{"compound": "tetragonal Al1 Ir1 Li1 Nb1", "space_group": "P4₂22", "method": "GGA-PBEsol", "volume [Å3/atom]": 15}
{"compound": "cubic La1 Pt3", "space_group": "Pm3̄m", "method": "OFR2", "volume [Å3/atom]": 18, "experimental value": "volume = 16.91 Å³/atom (diffraction)"}